First-principles data

| Compound | Space group | Method | Remark | Result | measured |
|---|---|---|---|---|---|
| ZrMoN | P4/nmm | MACE-MPA-0 (machine-learned potential) | - | shear modulus (Hill average) 116.8 GPa; Young's modulus (Hill average) 305.6 GPa; elastic constant C11 444.8 GPa; elastic constant C12 192.2 GPa; elastic constant C13 168.8 GPa; elastic constant C33 437.0 GPa | - |
| HgAsP | R3m | MACE-MPA-0 (machine-learned potential) | doubtful: it relaxed to a cell whose proportions differ from the given one's by over 8% | shear modulus (Hill average) 10.51 GPa; Young's modulus (Hill average) 27.53 GPa; elastic constant C11 72.22 GPa; elastic constant C12 25.71 GPa; elastic constant C13 8.84 GPa; elastic constant C33 23.94 GPa | - |
| Co5Ga | Cmmm | MACE-MPA-0 (machine-learned potential) | - | shear modulus (Hill average) 79.22 GPa; Young's modulus (Hill average) 206.8 GPa; Poisson's ratio (Hill average) 0.305; longitudinal speed of sound in a polycrystal 5.657 km/s; transverse speed of sound in a polycrystal 2.994 km/s; elastic Debye temperature 442.6 K | - |
| MnZrF6 | R-3 | PBEsol | - | shear modulus (Hill average) 22.19 GPa; Young's modulus (Hill average) 51.94 GPa; elastic constant C11 52.71 GPa; elastic constant C12 -1.31 GPa; elastic constant C13 22.16 GPa; elastic constant C33 53.43 GPa | - |
| Rb2AuI | R-3m | SevenNet-l3i5 (machine-learned potential) | - | shear modulus (Hill average) 3.10 GPa; Young's modulus (Hill average) 8.42 GPa; elastic constant C11 13.69 GPa; elastic constant C12 6.61 GPa; elastic constant C13 9.23 GPa; elastic constant C33 12.29 GPa | - |
| GaAl2P3 | C2221 | PBEsol | - | shear modulus (Hill average) 47.99 GPa; Young's modulus (Hill average) 121.5 GPa; Poisson's ratio (Hill average) 0.266; Vickers hardness (empirical estimate) 7.247 GPa; longitudinal speed of sound in a polycrystal 7.144 km/s | - |
| Ag2Ga3 | P-3m1 | MACE-MPA-0 (machine-learned potential) | - | shear modulus (Hill average) 4.88 GPa; Young's modulus (Hill average) 14.25 GPa; elastic constant C11 66.55 GPa; elastic constant C12 55.30 GPa; elastic constant C13 51.14 GPa; elastic constant C33 74.33 GPa | - |
| V3Cu | Cmmm | SevenNet-l3i5 (machine-learned potential) | - | shear modulus (Hill average) 40.33 GPa; Young's modulus (Hill average) 111.2 GPa; Poisson's ratio (Hill average) 0.378; longitudinal speed of sound in a polycrystal 5.498 km/s; transverse speed of sound in a polycrystal 2.432 km/s; elastic Debye temperature 346.0 K | - |
| NbRuIrCu | Pmmm | SevenNet-l3i5 (machine-learned potential) | doubtful: it relaxed to a cell whose proportions differ from the given one's by over 8% | shear modulus (Hill average) 62.29 GPa; Young's modulus (Hill average) 173.5 GPa; Poisson's ratio (Hill average) 0.393; longitudinal speed of sound in a polycrystal 5.270 km/s; transverse speed of sound in a polycrystal 2.215 km/s; elastic Debye temperature 304.4 K | - |
| GeBiTe3 | R-3 | PET-OMat-S+D3(BJ) (machine-learned potential) | - | shear modulus (Hill average) 13.22 GPa; Young's modulus (Hill average) 33.80 GPa; elastic constant C11 53.40 GPa; elastic constant C12 15.80 GPa; elastic constant C13 17.50 GPa; elastic constant C33 29.34 GPa | - |
| Y4AlGaSi4 | C2/m | PET-OMAD-S (machine-learned potential) | - | shear modulus (Hill average) 52.98 GPa; Young's modulus (Hill average) 131.3 GPa; highest zone-centre vibration of the computed cell 390.6 cm⁻¹; energy of mixing from Y2AlSi2 and Y2GaSi2 in the Immm structure -0.311 meV/atom; Poisson's ratio (Hill average) 0.239; longitudinal speed of sound in a polycrystal 5.712 km/s | - |
| CuSi2P3 | Imm2 | PET-OMAD-S (machine-learned potential) | - | shear modulus (Hill average) 50.16 GPa; Young's modulus (Hill average) 129.2 GPa; Poisson's ratio (Hill average) 0.288; longitudinal speed of sound in a polycrystal 7.115 km/s; transverse speed of sound in a polycrystal 3.882 km/s; elastic Debye temperature 494.8 K | - |
| ZnP2 | Pna21 | PET-OMat-S+D3(BJ) (machine-learned potential) | - | shear modulus (Hill average) 42.98 GPa; Young's modulus (Hill average) 108.2 GPa; Poisson's ratio (Hill average) 0.259; longitudinal speed of sound in a polycrystal 6.026 km/s; transverse speed of sound in a polycrystal 3.439 km/s; elastic Debye temperature 423.5 K | ZnP2 (P41212): shear modulus = 39.3 GPa (single crystal, ultrasonic velocities); ZnP2 (α, P41212): Debye temperature = 465 K |
| CoNi5 | P-62m | SevenNet-0 (machine-learned potential) | - | shear modulus (Hill average) 83.21 GPa; Young's modulus (Hill average) 221.8 GPa; elastic constant C11 343.4 GPa; elastic constant C12 182.5 GPa; elastic constant C13 136.1 GPa; elastic constant C33 391.8 GPa | - |
| CGeSi4 | Cm | PET-OMat-S (machine-learned potential) | - | shear modulus (Hill average) 70.59 GPa; Young's modulus (Hill average) 173.1 GPa; Poisson's ratio (Hill average) 0.226; Vickers hardness (empirical estimate) 10.66 GPa; longitudinal speed of sound in a polycrystal 7.885 km/s; transverse speed of sound in a polycrystal 4.690 km/s | - |
| CdHgSeS | Cc | PBEsol | - | shear modulus (Hill average) 15.65 GPa; Young's modulus (Hill average) 42.94 GPa; highest zone-centre vibration of the computed cell 273.1 cm⁻¹; energy of mixing from CdHgSe2 and CdHgS2 in the I-42d structure 2.673 meV/atom; Poisson's ratio (Hill average) 0.372; longitudinal speed of sound in a polycrystal 3.412 km/s | - |